First-principles data

CaSrSn2O6 (P4/mmm)
functional: HSE06@PBE
theoretical VBM–CBM gap: 3.4 eV

B2 IrAl
functional: PBE
bulk modulus B_0: 232 GPa

NaLiVNbS6 (R3)
functional: PBE
calculated density: 2.627 g cm⁻³
⟨d_NN⟩: 2.360 Å
a: 6.107 Å
unit-cell parameter c: 21.50 Å
average of the 3 shortest interatomic distances from the V site: 2.214 Å

cubic perovskite sodium tantalate, [110]–[001] shear strain: +4.5%
functional: vdW-DF-C09
conduction-band effective mass: 0.42 m_e

In5P3AsSb (R3m)
functional: PET-OMAD-S (machine-learned potential)
minimum optical phonon frequency ω_min at the Γ point (imaginary modes negative): 30.10 cm^-1

BaSrIrO4 (I4mm)
functional: PBEsol
enthalpy of formation: -2.0 eV atom⁻¹

WMoS4 (R3m), under biaxial strain of -1.2% in the (0001) plane
functional: PBE+D3(BJ)
a: 3.117 Å
unit-cell parameter c: 36.30 Å
calculated density: 6.655 g cm⁻³
⟨d_NN⟩: 2.395 Å
minimum first-shell coordination distance d_min of S: 2.391 Å
d_max from S to its first coordination shell: 2.400 Å

YSc2AlN4 (Cmme)
functional: r2SCAN
remark: doubtful
conduction-band effective mass: 0.28 m_e

TiPtS2Se2 (P2/m)
functional: r2SCAN+D3(BJ)-ATM
theoretical VBM–CBM gap: 0.5 eV

Si5CGe4 (R3m), uniaxially strained by +2% along [1-100]
functional: r2SCAN
a: 3.826 Å
unit-cell parameter c: 46.43 Å
calculated density: 3.800 g cm⁻³
⟨d_NN⟩: 2.267 Å
minimum first-shell coordination distance d_min of C: 2.015 Å
d_max from C to its first coordination shell: 2.347 Å

4H-silicon carbide (P63mc), pressure: 10 GPa
functional: GFN1-xTB (tight binding)
average volume per atom: 11 Å^3/atom
measured: SiC (24-layer polytype, R3m) at ambient pressure: volume 10.37 Å³/atom (diffraction)

Ag (Fm-3m)
functional: PBE
mean density of states in a window of roughly ±0.2 eV centred on E_F: 0.275 states/eV per atom
⟨v_F⟩: 13.92 10⁵ m/s
arithmetic mean of the Voigt and Reuss shear moduli: 27.21 GPa
polycrystalline Young's modulus (Hill): 74.24 GPa
C11: 110.8 GPa
C12: 81.53 GPa
measured: shear modulus 30.3 GPa (fcc), Young's modulus 80 GPa (bulk), C11 122.2 GPa (fcc, single crystal, 298 K), C12 89.7 GPa (single crystal, 293 K, isothermal)